First-principles data

HSE06@PBE run on w-BN, (11-20) slab, 6.4 Å slab finished: calculated direct band gap = 5.516 eV; vs lab value: BN (hexagonal (layered), P63/mmc): smallest direct gap 6.42 eV (film, 300 K, photocurrent excitation spectroscopy)
PBEsol run on ordered Mg0.75Zn0.25O [C2/m], (010) slab, 7.5 Å slab finished: calculated direct band gap = 1.380 eV
HSE06@PBE run on θ-Al2O3 [C2/m] finished: calculated direct band gap = 6.571 eV; vs lab value: Al2O3 (α, R-3c): band gap 8.8 eV (300 K)
HSE06 run on In2Ga2P3As [R3m], (11-20) surface, 6.1 Å film finished: calculated direct band gap = 1.342 eV
LDA run on antifluorite Li2Se [Fm-3m], (111) slab, 17.2 Å slab finished: calculated direct band gap = 3.225 eV
PBE run on VTaCdO6 [Cm], (010) slab, 3.7 Å slab finished: calculated direct band gap = 2.699 eV
PBE run on ordered Sc0.5Al0.5N [R-3m], (11-20) slab, 7.6 Å slab finished: calculated direct band gap = 0.877 eV
PBEsol run on AlInSc3N5 [I4mm], (110) slab, 8.9 Å slab finished: calculated direct band gap = 0.815 eV
LDA run on brucite-type H2CdO2 finished: calculated direct band gap = 1.931 eV
HSE06@PBE run on matlockite-type PbFBr, 2D sheet, 1L finished: calculated direct band gap = 4.475 eV
PBEsol run on ordered Mg0.5Cd0.5Te [I-42d], (110) slab, 11.4 Å slab finished: calculated direct band gap = 1.874 eV
HSE06@PBE run on Ga2InAs3 [Imm2], (010) slab, 18.3 Å slab finished: calculated direct band gap = 1.314 eV